Simulation summary

* orthorhombic Y3AsSb2 in Fmmm: CHGNet 0.3.0 (machine-learned potential) volume 28.3 Å³/atom
* Sr6GeN2 in C2/m: DFT-r2SCAN volume 31.7 Å³/atom
* triclinic NbSnS2Se2 in P-1: rVV10 volume 24.3 Å³/atom
* monoclinic ordered Cs0.5K0.5NaTe0.75Se0.25 in Pm: MACE-MPA-0 (machine-learned potential) volume 37.0 Å³/atom
* monoclinic La2Ir2RuNi in C2/m: DFT-r2SCAN volume 18.3 Å³/atom
* monoclinic W4Mo3 in C2/m: DFT-PBEsol volume 15.5 Å³/atom
* monoclinic HfZrAl3 in C2: DFT-PBEsol volume 18.0 Å³/atom
* ZrCr6P4 in P-6m2: DFT-r2SCAN volume 12.4 Å³/atom
* tetragonal AgPbTeF in P4/nmm: DFT-r2SCAN volume 22.6 Å³/atom
* monoclinic ordered MgSn0.5Ge1.5O3 in Cm: DFT-PBEsol volume 14.9 Å³/atom
* CrSnO4 in I-4m2: DFT-PBEsol volume 12.1 Å³/atom
* double perovskite Cs2AgAuCl6 in I4/mmm: MACE-MPA-0 (machine-learned potential) volume 31.7 Å³/atom; vs observed: volume = 29.98 Å³/atom (diffraction)
* tetragonal Ti4Co5Ag in P4/mmm: DFT-r2SCAN volume 13.0 Å³/atom
* monoclinic ordered Zn0.125Cd0.125Hg0.75S0.5Te0.25Se0.25 in Cm: N12 volume 28.0 Å³/atom
* cubic TaRu3 in Pm-3m: DFT-r2SCAN volume 14.5 Å³/atom
* monoclinic LiCrGe2O6 in C2/c: DFT-PBEsol volume 11.0 Å³/atom; vs observed: LiCrGe2O6 (P21/c): volume = 10.79 Å³/atom (295 K, diffraction)
* Ti2Te3 in C2/m: DFT-r2SCAN volume 25.4 Å³/atom
* orthorhombic Ti4Cu5Ag in Cmmm: DFT-PBEsol volume 14.0 Å³/atom
* Sb2SnTeSe4 in P1: r²SCAN+D3(BJ) volume 33.9 Å³/atom
* Sr3In3SnGe2H3 in R3: DFT-PBEsol volume 21.9 Å³/atom
* LaZr2Ga2 in I4/mmm: DFT-PBEsol volume 22.8 Å³/atom
* BeHg3S4 in Amm2: PET-OMat-S (machine-learned potential) volume 23.3 Å³/atom
* monoclinic Y4N2STeSe in Cm: PET-OMat-S+D3(BJ) (machine-learned potential) volume 22.4 Å³/atom
* tetragonal CoRu3Cu2Al6 in I4mm: DFT-PBEsol volume 12.8 Å³/atom
* Y3Se2 in R-3m: DFT-r2SCAN volume 26.7 Å³/atom
* KPbF2Br in Cmcm: PET-MAD-S 1.6 (machine-learned potential) volume 22.8 Å³/atom
* CsHSe in P21/m: MACE-MPA-0 (machine-learned potential) volume 32.9 Å³/atom
* YSc3AlN5 in Imm2: DFT-PBEsol volume 11.4 Å³/atom
* tetragonal Sc4ZrRh5 in P4/mmm: PET-OMat-S (machine-learned potential) volume 17.1 Å³/atom
* orthorhombic ordered Zr0.75Ti0.25Se in Fdd2: PET-MAD-S 1.6 (machine-learned potential) volume 19.5 Å³/atom
* tetragonal NbV4Fe5 in P4/mmm: PET-OMat-S (machine-learned potential) volume 12.3 Å³/atom
* MgHf2Pt4Zn in R-3m: PET-OMat-S (machine-learned potential) volume 16.9 Å³/atom